With r2SCAN+SOC, we obtain for orthorhombic CuZnAu4Cd2Ba2 (C222, no. 21) an atomic volume of 23.9 Å³ per atom.

With r2SCAN, we obtain for monoclinic calcium arsenide Ca5As8 (C2/m, no. 12) an atomic volume of 25.5 Å³ per atom.

Experimentally, Ca2NH (Fd-3m) has a volume of 16.28 Å³/atom (293 K, diffraction). Calculations on trigonal Ca2NH (P-3m1, no. 164) with PET-MAD-S 1.6 (machine-learned potential) yield an atomic volume of 16.2 Å³ per atom.

Calculations on hexagonal La-Al-Sn compound LaAlSn (P-6m2, no. 187) with MACE-MPA-0 (machine-learned potential) yield an atomic volume of 26.8 Å³ per atom.

Calculations on NaMg4Sb3 (P4/mmm) (at 2 GPa) with rSCAN yield an atomic volume of 27.6 Å³ per atom.

With r2SCAN, we obtain for cubic Pd-In-Sn compound PdInSn (F-43m, no. 216) an atomic volume of 22.1 Å³ per atom.

With SevenNet-0 (machine-learned potential), we obtain for tetragonal Cr-Rh compound CrRh4 (I4/m, no. 87) (ε_[100] = -1%, uniaxial) an atomic volume of 13.8 Å³ per atom.

Calculations on tetragonal Ir-Pt-Sn compound IrPt2Sn (P4/mmm, no. 123) with HSE06 yield an atomic volume of 15.8 Å³ per atom.

With vdW-DF3-opt1, we obtain for orthorhombic strontium carbide Sr2C3 (Pnnm, no. 58) an atomic volume of 19.5 Å³ per atom.

Calculations on tetragonal indium gallium antimonide InGa6Sb7 (I-4m2, no. 119) with PET-MAD-S 1.6 (machine-learned potential) yield an atomic volume of 29.8 Å³ per atom.

With PBEsol, we obtain for rhombohedral ordered Sn0.4Si0.2Ge0.4 (R3m, no. 160) (6 GPa) an atomic volume of 24.4 Å³ per atom.

Calculations on orthorhombic rubidium platinum selenide Rb2PtSe2 (Immm, no. 71) with PET-OMat-S (machine-learned potential) yield an atomic volume of 30.6 Å³ per atom.

Calculations on monoclinic strontium selenide SrSe2 (C2/c, no. 15) with r2SCAN yield an atomic volume of 29.4 Å³ per atom.

Measurements on YVO4 (I41/amd) find a volume of 13.28 Å³/atom (diffraction). Calculations on YVO4 (I41/amd) with LDA yield an atomic volume of 12.6 Å³ per atom.

With PBEsol, we obtain for trigonal tantalum ruthenium nitride TaRuN2 (P321, no. 150) an atomic volume of 10.9 Å³ per atom.

With PET-OMat-S (machine-learned potential), we obtain for rhombohedral barium titanium fluoride BaTiF6 (R-3m, no. 166) (ε_[11-20] = -1.2%, uniaxial) an atomic volume of 15.0 Å³ per atom.

With r2SCAN, we obtain for Mg7S2Se3Te2 (R3m) an atomic volume of 27.2 Å³ per atom.

Calculations on tetragonal Sc-Hf-Cd compound Sc4HfCd (P4/mmm, no. 123) with vdW-DF2 yield an atomic volume of 24.1 Å³ per atom.

Calculations on hexagonal ordered W0.5Mo0.5S2 (P-6m2, no. 187) ((0001) biaxial strain, ε = +3%) with vdW-DF3-opt2 yield an atomic volume of 18.7 Å³ per atom.

Calculations on cubic GaInKNaF6 (F-43m, no. 216) with PET-MAD-S 1.6 (machine-learned potential) yield an atomic volume of 14.4 Å³ per atom.

Calculations on trigonal Zn2Ba2O2SeTe (P3m1, no. 156) with PET-OMat-S (machine-learned potential) yield an atomic volume of 25.4 Å³ per atom.

With SevenNet-l3i5+D3(BJ) (machine-learned potential), we obtain for orthorhombic Y2SeO5 (Aem2, no. 39) an atomic volume of 14.5 Å³ per atom.

Calculations on TiAgCu4 (F-43m) with PBEsol yield an atomic volume of 12.9 Å³ per atom.

With LDA, we obtain for B2NP (P-4m2) (at 4 GPa) an atomic volume of 8.3 Å³ per atom.